DFT results

tantalum niobium oxide (Ta3NbO10) (Pm), uniaxial strain ∥ [010]: -0.5%
functional: MACE-MPA-0 (machine-learned potential)
V/N: 14.2 Å3/atom

rutile WO2
functional: r2SCAN
V/N: 11.0 Å3/atom
lab value: WO2 (P21/c): volume = 11.09 Å³/atom (diffraction)

tungsten carbide (W6C5) (C2/m), uniaxial strain ∥ [100]: +1.5%
functional: LDA
V/N: 10.8 Å3/atom

Sn2OH2 (C2/m), (010) biaxial strain, ε = -1.5%
functional: rev-vdW-DF2
V/N: 16.5 Å3/atom